DFT results

* simple cubic Sb: r2SCAN lattice parameter a 3.094 Å, ρ 6.827 g cm⁻³, average distance from each atom to its closest neighbor 3.094 Å; vs experiment: a = 3.16 Å (diffraction); Sb (R-3m): density 6.7 g/cm³ (cast)
* IrSe2 (Pa-3): LDA (VWN) DOS near EF (about ±0.4 eV) 0.712 states/eV per atom
* Os2BC (P-6m2): EV93 (remark: doubtful: the average over energy may be far from the value at the Fermi level itself, and can even change the other way) DOS near EF (about ±0.4 eV) 0.360 states/eV per atom
* Mg3RuAu2 (P4/mmm): HSE06 calculated E_gap 0.0 eV
* Hf2Si (I4/mcm): PBEsol DOS near EF (about ±0.2 eV) 0.412 states/eV per atom
* ordered Cd0.25Mg0.75S0.625Te0.375 (P3m1), biaxially strained by +1% in the (0001) plane: TASK hole conductivity effective mass (directional harmonic mean) 0.425 mₑ
* Sc5BiSe4 (Immm), +0.5% biaxial strain in the (001) plane: r2SCAN longest Bi–X distance (X = first-shell neighbor) 2.941 Å, lattice strain perpendicular to the (001) planes -0.399 %
* LiSbS2 (Pnma): rev-vdW-DF2 50th-percentile optical transition energy 3.930 eV
* stannite-type Cu2ZnGeS4, +1.5% [001]/[100] shear strain: HSE06 calculated minimum direct band gap 1.684 eV, 50th-percentile optical transition energy 6.391 eV; vs experiment: unstrained Cu2ZnGeS4 (stannite, I-42m): band gap 2.25 eV (300 K, direct)
* BaCaMnO4 (I4mm), uniaxially strained by +0.5% along [001]: PBEsol average volume per atom 13 Å³/atom
* Ca2Cd3Cu2 (C2/m), -0.8% biaxial strain in the (001) plane: PBEsol average volume per atom 21 Å³/atom
* AuIn4 (I41/a): MACE-MPA-0 (machine-learned potential) (remark: without LO-TO splitting) ω_max(Γ) 120 cm^-1
* TaAg8 (I4/mmm): AM05 DOS near EF (about ±0.2 eV) 0.608 states/eV per atom
* Hf2Nb2WC5 (R3m), biaxially strained by +1.6% in the (0001) plane, cell otherwise fixed: PBEsol DOS near EF (about ±0.2 eV) 0.275 states/eV per atom, strain energy 12.70 meV atom⁻¹, direction-averaged in-plane stress σip (positive for tension) 10.80 GPa
* A15 Cr3Rh (Pm-3n), +4.5% shear strain between [110] and [001]: HSE06 calculated E_gap 0.0 eV; vs experiment: unstrained Cr3Rh (A15, Pm-3n): band gap 0 eV (a metal, no gap)
* CdAsP (C2), 1 GPa: PBEsol average volume per atom 20 Å³/atom